Simulation summary

Crystal & Space group & Method & Remark & Result & measured \\
\hline
SiGeC4N8 & P-43m & DFT (PBE) & - & mean electronic relative permittivity 2.512; long-wavelength refractive index (mean over directions) 1.585; birefringence (extraordinary less ordinary index) 0.000 & - \\
CdCl3K & Pm-3m & DFT (PBEsol) & - & mean electronic relative permittivity 3.305; long-wavelength refractive index (mean over directions) 1.818; birefringence (extraordinary less ordinary index) 0.000 & CdCl3K (Pnma): refractive index = 1.708 (powder, at 589 nm, middle principal value, grain immersion in white light) \\
Mg4O8SiSn & F-43m & DFT (PBEsol) & - & mean electronic relative permittivity 3.449; long-wavelength refractive index (mean over directions) 1.857; birefringence (extraordinary less ordinary index) 0.000 & - \\
Al3BP4 & P-43m & DFT-LDA & doubtful & mean electronic relative permittivity 9.588; long-wavelength refractive index (mean over directions) 3.096 & - \\